DFT results

* BiZrO4 (P-1): harmonic phonons in HSE06 (as a correction to r2SCAN's) average phonon frequency (HSE06) 329 cm⁻¹, E_ZPE from HSE06 phonons 61.2 meV/atom, lowest phonon frequency at cell-doubling wavevectors (HSE06, negative if imaginary) 37 cm⁻¹, HSE06 phonon cutoff frequency ω_max 748 cm⁻¹
* InSb2Te (P4/mmm): r2SCAN+rVV10, with independent particles extinction coefficient k of the film at 248 nm 1.93, optical constant n of the film at a wavelength of 248 nm 0.96
* Zn2Al2O5 (R3m): r2SCAN lattice contribution to the thermal conductivity along a at room temperature (Boltzmann transport, r2SCAN functional) 18.14 W m⁻¹ K⁻¹, κL along b at room temperature (r2SCAN, phonon BTE) 18.14 W m⁻¹ K⁻¹, lattice thermal conductivity along [001] at room temperature obtained by solving the BTE with r2SCAN force constants 11.00 W m⁻¹ K⁻¹, phonon MFP at 50% of cumulative κL at room temperature from the Boltzmann transport equation with r2SCAN 31.5 nm, Tr(κL)/3 of the isotopically pure material at room temperature (BTE, r2SCAN functional) 16.40 W m⁻¹ K⁻¹, four-phonon scattering fraction for heat-carrying modes at room temperature from the Boltzmann transport equation with r2SCAN 6.7 %
* YPdZn (P-62m), (20-21) facet: r2SCAN surface energy per unit area 1.24 J m⁻²
* BaMgSi (Pnma): HSE06 net magnetic moment μ 0.00 μB per atom
* Ga2Se (P-3m1): r2SCAN+rVV10 net magnetic moment μ 0.00 μB per atom
* Mn3Al5 (I4/mmm): r2SCAN formation energy from the elements -0.28 eV atom⁻¹
* ordered MgSiSb1.5P0.5 (C2): r2SCAN largest eigenvalue of κ_lat (r2SCAN, phonon BTE, T = 300 K) 10.98 W m⁻¹ K⁻¹
* Hf3Co2In3 (P-62m): PBEsol formation energy from the elements -0.35 eV atom⁻¹
* Rh (Fm-3m): r2SCAN+rVV10 net magnetic moment μ 0.00 μB per atom
* vacancy-ordered double perovskite Rb2PtCl6: HSE06 cell volume per atom 29.0 Å³/atom [expt.: volume 26.81 Å³/atom (diffraction)]
* BiSeCl (Pnma): HSE06+D3 calculated energy gap 2.54 eV